Within DFT-LDA, CuGaS2 in P4/mmm (-1.6% uniaxial strain along [001]) is found to have a calculated band gap of 0.00 eV. In experiments on CuGaS2 (I-42d), the band gap is 2.53 eV (with an exciton binding energy of 29 meV added, extrapolated to 0 K, by photoluminescence, on a single crystal). trigonal TiMoN₂ in P3m1 (-2% isotropic strain within the (0001) plane) was studied in GGA-PBE, where its density of states within about 0.2 eV of the Fermi level equals 0.507 states/eV per atom, its spin polarisation near the Fermi level equals -6.77 %, its largest spin moment on one atom equals 0.121 μB, its energy relative to the unstrained cell equals 16.25 meV/atom and its mean in-plane stress, positive in tension equals -13.37 GPa.